a Pourbaix diagram (r2SCAN, with tabulated energies of ions and oxides) gives trigonal potassium germanium fluoride (pH: 7) a ΔG_pbx (pH 7, 1.23 V) of 0.31 eV/atom, a proportion of atoms other than O and H forming aqueous or gaseous species at 1.23 V and pH 7 of 100 % and a PBR based on oxygen-containing solid products (pH 7, 1.23 V) of 0.0.